Ta2VPt in Ama2 | r²SCAN | largest spin moment within a sphere 0.96 μB | mean spin splitting in the top 1 eV of filled states 0.127 eV | mean spin splitting in the bottom 1 eV of empty states 0.12 eV | largest spin polarisation of a current 26 % | best other order less best altermagnet 2.6 meV per magnetic atom
LaMn3Si2 in C2/m | r²SCAN | largest spin moment within a sphere 3.50 μB
NaVS2 in R3m | r²SCAN | largest spin moment within a sphere 1.71 μB
tetragonal potassium manganese fluoride in I4/mcm | r2SCAN+U | largest spin moment within a sphere 4.24 μB | mean spin splitting in the top 1 eV of filled states 0.001 eV | mean spin splitting in the bottom 1 eV of empty states 0.002 eV | best other order less best altermagnet 9.3 meV per magnetic atom [experimental value: KMnF3 (Pnma): ordered moment 4.8 μB (for Mn, give or take 0.2, at 10 K, by neutron diffraction, on a powder)]
U3Ni4Si4 in Immm | r²SCAN | largest spin moment within a sphere 2.12 μB
Mn6Ge2N in P-4m2 | r²SCAN | largest spin moment within a sphere 3.65 μB | best other order less best altermagnet -8.1 meV per magnetic atom
Ba7AgSb2O2 in I4/mmm | r2SCAN+rVV10 | largest spin moment within a sphere 0.32 μB
Fe2Ir3 in R-3m | r²SCAN | largest spin moment within a sphere 3.08 μB
HfVCr in Imma | r²SCAN | largest spin moment within a sphere 2.03 μB | mean spin splitting in the top 1 eV of filled states 0.108 eV | mean spin splitting in the bottom 1 eV of empty states 0.12 eV | largest spin polarisation of a current 19 % | best other order less best altermagnet 35 meV per magnetic atom
PdAlF6 in P-1 | r²SCAN | largest spin moment within a sphere 0.65 μB
RbCrSn2Cl8 in P-1 | r2SCAN+U+rVV10 | largest spin moment within a sphere 2.73 μB
CrV2Te2Se4 in Pc | r2SCAN+rVV10 | largest spin moment within a sphere 2.84 μB
Li3Fe(BO3)2 in P-1 | r2SCAN+U | largest spin moment within a sphere 3.79 μB
La3Os2O10 in C2/m | r²SCAN | largest spin moment within a sphere 0.67 μB
La2CoSnO6 in C2/m | r2SCAN+U | largest spin moment within a sphere 2.60 μB
Pd2HfF8 in C2/m | r²SCAN | largest spin moment within a sphere 1.39 μB
rhodium tetrafluoride in Cmmm | r2SCAN+rVV10 | largest spin moment within a sphere 0.49 μB
Ti2PdIn in P21/m | r²SCAN | largest spin moment within a sphere 1.03 μB
Cr3BO6 in Pnma | r2SCAN+U | largest spin moment within a sphere 2.34 μB | best other order less best altermagnet -0.2 meV per magnetic atom
MnZr2N3 in Immm | r²SCAN | largest spin moment within a sphere 2.07 μB
RbMn(O2)Cl3 in Pcca | r2SCAN+U+rVV10 | largest spin moment within a sphere 3.54 μB | best other order less best altermagnet -2.1 meV per magnetic atom
ZrAg2 in Cmcm | r²SCAN | largest spin moment within a sphere 0.44 μB
LaFe4Si4 in I4/m | r²SCAN | largest spin moment within a sphere 2.12 μB | best other order less best altermagnet -117 meV per magnetic atom
Mn4OF6 in P42/nmc | r2SCAN+U | largest spin moment within a sphere 4.18 μB | best other order less best altermagnet -0.9 meV per magnetic atom